Calculated properties

| compound | space group | case | method | remark | ionization energy [eV] | measured |
|---|---|---|---|---|---|---|
| PbSnO₂ | - | two-dimensional crystal | DFT-PBEsol | - | 4.63 | - |
| SnGeSeTe | Pmc2₁ | two-dimensional crystal, 2 layers | rev-vdW-DF2 | doubtful | 4.42 | - |
| wurtzite GaAs | P63mc | (10-10) surface, 3.5 Å film | DFT-PBE | - | 5.23 | GaAs (F-43m): ionisation energy = 5.4 eV |
| Ga4AlP5 | Imm2 | (100) surface, 7.8 Å film | DFT-r2SCAN | - | 5.70 | - |
| Hf₃S₄Se₂ | C2/m | two-dimensional crystal, 1 layer | rev-vdW-DF2 | - | 6.14 | - |
| SiWN₂ | P3m1 | (112̄0) slab, 4.3 Å film | DFT-PBE | - | 4.23 | - |
| SnGeO₄ | Cmmm | (010) slab, 9.8 Å film | WC | - | 7.10 | - |
| rosiaite-type CaSb₂O₆ | - | (112̄0) slab, 5.3 Å film | HSE06@PBE | - | 8.64 | - |
| ScAl3O6 | P-3m1 | (10-10) surface, 10.9 Å film | DFT-HSE06 | - | 7.30 | - |
| BiSbSe₂Te | - | sulfur-for-selenium substitution (S(Se)) (next to 1 Bi and 2 Sb) in a sheet, 1 in 8 | HSE06@PBE | doubtful | 5.76 | - |
| orthorhombic tridymite (SiO2) | C2221 | (110) surface, 4.4 Å film | HSE06@PBE | - | 9.71 | SiO2 (amorphous): ionisation energy = 9.4 eV |
| InGaSe₂ | P6₃mc | two-dimensional crystal, 2 layers | HSE06@PBE | doubtful | 5.78 | - |
| GaScO₃ | C2/m | (100) slab, 12.7 Å film | DFT (LDA) | - | 6.85 | - |
| 2H-SiC | P63mc | (10-10) surface, 10.7 Å film, hydrogen-capped | PBEsol+D3 | - | 4.93 | - |
| InTe | R3m | two-dimensional crystal, 2 layers | PBE+D3(BJ) | - | 4.99 | - |
| theta-Al₂O₃ | - | (001) slab, 10.9 Å film | DFT-PBE | - | 6.62 | - |
| rocksalt LiH | - | (001) slab, 4.0 Å film | DFT-r2SCAN | - | 4.31 | - |
| Si₂GeSn | P3m1 | (112̄0) slab, 6.1 Å film, hydrogen-capped | DFT-r2SCAN | - | 5.21 | - |
| Ga₃AlAs₂Bi₂ | Cm | (010) slab, 4.3 Å film | DFT-PBE | - | 4.83 | - |
| Al₂PAs | R3m | (112̄0) slab, 3.9 Å film | DFT-PBE | - | 5.90 | - |
| TiO₂ | - | (001)-oriented film, about 9 Å thick | DFT-PBE | - | 6.39 | - |
| cubic GeTe | - | (100) slab, 18.0 Å film | DFT-r2SCAN | - | 4.34 | - |
| GaSe | P6̄m2 | two-dimensional crystal, 1 layer | HSE06@PBE | - | 6.28 | GaSe (P-6m2): ionisation energy = 5.4 eV (ultraviolet photoemission in ultrahigh vacuum) |
| YScN₂ | C2/m | (010) slab, 8.3 Å film | DFT-PBEsol | - | 2.96 | - |
| NaLiSb2Se4 | Cm | (010) surface, 5.7 Å film | SCAN | - | 5.02 | - |
| In₃GaTeSe₃ | Cm | two-dimensional crystal, 2 layers | PBE+D3(BJ) | doubtful | 5.65 | - |
| InN | - | (101̄0)-oriented film, about 12 Å thick, with Sc for the outermost In | DFT-PBEsol | - | 3.65 | - |
| 2H-SnS₂ | - | two-dimensional crystal, 1 layer | PBEsol+D3(BJ) | - | 6.67 | SnS2 (P-3m1): ionisation energy = 6.44 eV (single crystal, 300 K, slight surface contamination, possible band bending, XPS) |
| GeSi₃O₈ | Cmmm | (100) slab, 9.1 Å film | DFT-PBEsol | - | 7.77 | - |
| Sn₄Se₃S₅ | - | two-dimensional crystal | revTPSS | doubtful | 6.38 | - |
| Ga₂AlAs₃ | I4̄m2 | (100) slab, 10.2 Å film | LAK | - | 5.39 | - |
| Y₃Si₂I | P3̄m1 | (112̄0) slab, 4.1 Å film | DFT-PBE | - | 3.37 | - |